First-principles data

When D022 niobium trialuminide is calculated with PW91, the volume is 16.1 Å³/atom. When Ge7 Ni7 Pt1 Si1 (Cm) is calculated with SevenNet-0 (machine-learned potential), the volume is 13.8 Å³/atom. When O9 S1 W2 (Cmmm) is calculated with SevenNet-0 (machine-learned potential), the volume is 13.7 Å³/atom. We ran MACE-MPA-0 (machine-learned potential) on C2 Cr1 Ta3 (P6_3/mmc) and found that its volume is 13.0 Å³/atom. When ordered Mg0.2Zn0.8O (P3m1) (+3% uniaxial strain along [1-100]) is calculated with PET-OMat-S (machine-learned potential), the volume is 12.5 Å³/atom. When ordered AlTe0.5Se0.5 (R3m) is calculated with PET-OMAD-S+D3(BJ) (machine-learned potential), the volume is 26.0 Å³/atom. When ordered Ta0.25Nb0.75O2 (Pmmm) (+1% biaxial strain in the (001) plane) is calculated with r2SCAN, the volume is 12.0 Å³/atom. We ran SevenNet-0 (machine-learned potential) on As1 Co1 Zr1 (P-42m) and found that its volume is 17.3 Å³/atom. When Nb1 P2 V1 (Imm2) is calculated with rVV10, the volume is 15.1 Å³/atom. When B11 TiAg (P4/nmm) (+1.5% biaxial strain in the (001) plane) is calculated with EAM (force field), the volume is 17.8 Å³/atom. In experiments on unstrained TiAg (P4/mmm), the volume is 17.17 Å³/atom (diffraction). We ran MACE-MPA-0 (machine-learned potential) on Cd1 P4 S1 Ti4 (I4/mmm) (at 8 GPa) and found that its volume is 17.3 Å³/atom. We ran PBEsol on InBAsSb (R3m) (at 1 GPa) and found that its volume is 20.4 Å³/atom. We ran vdW-DF-cx on Cl8 Nb1 Sb1 (C2/m) and found that its volume is 27.0 Å³/atom. When Ge2 Ir3 La1 (P6/mmm) is calculated with r2SCAN, the volume is 17.7 Å³/atom. When ordered AlP0.75As0.25 (P-4m2) is calculated with GFN1-xTB (tight binding), the volume is 21.5 Å³/atom. When Ge2 O6 Ti1 Zr1 (P4mm) is calculated with MACE-MPA-0 (machine-learned potential), the volume is 13.6 Å³/atom. When Ge6 Si5 Sn1 (P3m1) is calculated with PET-MAD-S 1.6 (machine-learned potential), the volume is 22.5 Å³/atom. When ordered Si0.5Ge0.5 (P6_3/mmc) is calculated with PBE, the volume is 18.6 Å³/atom. When CaMn2Pb2 (I4/mmm) (spins alternating (001) planes) is calculated with PBE, the volume is 25.3 Å³/atom. When Cd3SnS4 (Pm-3m) is calculated with PET-OMAD-S (machine-learned potential), the volume is 20.5 Å³/atom. We ran PBEsol on Al2 N1 P1 (R3m) and found that its volume is 15.0 Å³/atom. When ordered Hf0.5Ti0.5S2 (I-4m2) (at 5 GPa) is calculated with MACE-MPA-0 (machine-learned potential), the volume is 19.9 Å³/atom. We ran PET-MAD-S 1.6 (machine-learned potential) on Nb2 Pd3 Se8 (Pbam) (+1% biaxial strain in the (001) plane) and found that its volume is 24.1 Å³/atom. We ran SevenNet-0 (machine-learned potential) on Au1 Cu1 Sn2 (Pmma) and found that its volume is 21.6 Å³/atom.